[SevenNet-0 (machine-learned potential)] (1 0 0) tetragonal LaRhNiSnAs surface in P4/nmm, 12.8-Å-thick slab: surface energy σ = 0.71 J m⁻²
[r2SCAN+D3(BJ)] monoclinic La3NOS2 in C2/m: cell volume per atom = 22.8 Å3/atom
[r²SCAN] tetragonal ordered Hf0.5Ti1.5Cu in P4mm, neutral antisite hafnium on the copper sublattice (13-fold site), 24-atom simulation cell, with respect to the elemental phases: energy of formation = 2.11 eV
[HISS] Y4Al4O11 in Pm, Zr substituting for Y (site 1 of 4), 1 in 8: calculated maximum gap around the Fermi energy = 3.447 eV, calculated HOMO-LUMO gap = 2.530 eV, total spin moment per cell = 1 μ_B, maximum site-projected spin moment = 0.559 μ_B
[vdW-DF3-opt2] orthorhombic CuGaSiO4 in I2_12_12_1: calculated maximum gap around the Fermi energy = 0.436 eV, calculated HOMO-LUMO gap = 0.436 eV
[BLYP] tetragonal YPd4Sb2 in P4_2/mnm: mean density of states in a window of roughly ±0.4 eV centred on E_F = 0.508 states/eV per atom
[PET-OMat-S (machine-learned potential)] orthorhombic BaAg2Bi2 in Cmme, indium atom occupying a bismuth lattice site (5-fold site), 1-in-12 replacement: substitution energy E_sub = 0.39 eV
[r²SCAN] orthorhombic HfNiGe in Pnma: unit cell dimension a = 6.490 Å, cell length b = 3.849 Å, cell parameter along the c axis = 7.270 Å, calculated density = 11.33 g/cm^3, average distance from each atom to its closest neighbor = 2.505 Å, smallest interatomic separation = 2.398 Å [observed: a = 6.5, b = 3.81, c = 7.29 Å (quoted from experiment, on the paper's own axes)]
[HSE06+D3(BJ)] GeP in R-3m, sheet, 3 layers: calculated minimum direct energy gap = 2.037 eV [observed: bulk GeP (C2/m): band gap 0.9 eV]
[r²SCAN] hexagonal FrYPo2 in P6_3/mmc, neutral interstitial hydrogen, periodic cell with 32 atoms (remark: doubtful: the moment doesn't fit the electron count, so bands are partly filled on this k-mesh): total spin moment per cell = 0.778 μ_B, maximum site-projected spin moment = 0.224 μ_B
[r²SCAN] Mo2C in Pnnm, (110) surface, 10.4 Å film: WF = 3.90 eV [observed: Mo2C (phase not stated): work function 4.74 eV]
[evGW@r2SCAN] orthorhombic Sr2SnO4 in Pbam, neutral tin vacancy, periodic cell with 28 atoms (remark: doubtful): calculated maximum gap around the Fermi energy = 2.343 eV [observed: undoped Sr2SnO4 (Cmce): optical gap 4.6 eV (roughly, at an unstated temperature, by optical absorption)]
[LDA] CrPt5, (010)-oriented slab, thickness of about 12 Å, with substitution of the outermost Pt by Ir: mean density of states in a window of roughly ±0.2 eV centred on E_F = 1.177 states/eV per atom, degree of spin polarisation around E_F = 26.89 %, maximum site-projected spin moment = 1.482 μ_B
[PBEsol+U] (0 0 1) tetragonal CrBr2 surface in P4_2/mnm, 9.4-Å-thick slab: maximum site-projected spin moment = 3.696 μ_B
[BEEF-vdW] (1 0 0) orthorhombic La3Ni2Ge2 surface in Immm, 10.6-Å-thick slab (remark: doubtful: it includes the strain energy of another functional's geometry): surface energy σ = 1.06 J m⁻²
[LDA] tetragonal Rh2Pt9Au in P4/mmm, silver atom occupying a rhodium lattice site, 1-in-4 replacement (remark: doubtful: it includes the strain energy of another functional's geometry): substitution energy E_sub = 0.18 eV
[PBEsol+DMFT] hexagonal Zr6CoGa2 in P-62m: largest lasting magnetic moment of any d shell in the paramagnetic regime = 0.079 μ_B, maximum short-time (τ = 0) d-shell moment = 1.444 μ_B
[r²SCAN] hexagonal RbAuTe in P6_3/mmc, iodine atom occupying a tellurium lattice site, 1-in-8 replacement: unit cell dimension a = 4.828 Å, cell parameter along the c axis = 10.32 Å, average bond length at the dopant site (3 nearest neighbors) = 3.251 Å, ΔV_atom/V_atom = 2.495 %
[BEEF-vdW] tetragonal ordered SrZn2In0.5Al1.5 in P-4m2: mean density of states in a window of roughly ±0.4 eV centred on E_F = 0.385 states/eV per atom
[PET-OMAD-S (machine-learned potential)] triclinic Cd2SnSe3S in P1: bulk modulus K = 29 GPa
[r²SCAN] (11-20) rhombohedral PdAuBi6 surface in R-3, 10.5-Å-thick slab: mean density of states in a window of roughly ±0.2 eV centred on E_F = 0.398 states/eV per atom
[PBEsol] rhombohedral FeCo3PtNi3 in R-3m, manganese atom occupying an iron lattice site, 1-in-4 replacement: mean density of states in a window of roughly ±0.4 eV centred on E_F = 1.161 states/eV per atom, degree of spin polarisation around E_F = -47.50 %, total spin moment per cell = 39.96 μ_B, maximum site-projected spin moment = 3.322 μ_B
[HISS] monoclinic TiMnO4 in P2/c (remark: not the ground state): maximum site-projected spin moment = 2.764 μ_B
[HSE06] V3B4 in Immm, (010) surface, 7.5 Å film: calculated band gap E_g = 0.00 eV
[r2SCAN+D3(BJ)] TaW3SSe7 in Cm (remark: doubtful: a reported test of magnetic order or of stability may not show what is said of it): mean density of states in a window of roughly ±0.4 eV centred on E_F = 0.258 states/eV per atom
[HSE06] monoclinic NaGaAs in C2/m: smallest interatomic separation = 2.516 Å
[r²SCAN] orthorhombic SrAuZn2Ga in Fmm2: calculated band gap E_g = 0.00 eV
[LDA] Hg2GeSiP4 in I-4: directionally averaged hole effective mass (harmonic mean) = 0.162 m0, G_VRH = 43.74 GPa, Young's modulus (Voigt–Reuss–Hill average) = 112.7 GPa, C11 = 129.7 GPa, C12 = 71.12 GPa, C13 = 70.02 GPa
[PBEsol] tetragonal ordered Ir3Sn0.25Ge0.75 in P-42m: cell volume per atom = 14.5 Å3/atom
[PBEsol] Ti4CrAlN2 in P-6m2: bulk modulus K = 157 GPa
[r2SCAN+D3(BJ)] trigonal ordered W0.5Mo0.5SSe in P3m1, antimony atom occupying a selenium lattice site (next to 3 Mo), 1-in-8 replacement: unit cell dimension a = 3.239 Å, cell parameter along the c axis = 12.78 Å, average bond length at the dopant site (3 nearest neighbors) = 2.766 Å, ΔV_atom/V_atom = 1.234 %
[r²SCAN] orthorhombic Fe6CrMo2Mn3 in Immm (remark: doubtful): mean density of states in a window of roughly ±0.4 eV centred on E_F = 0.959 states/eV per atom, degree of spin polarisation around E_F = -0.01 %, G_VRH = 48.30 GPa, Young's modulus (Voigt–Reuss–Hill average) = 127.8 GPa, highest Gamma-point phonon wavenumber of the calculated cell = 292.3 cm⁻¹, maximum site-projected spin moment = 2.994 μ_B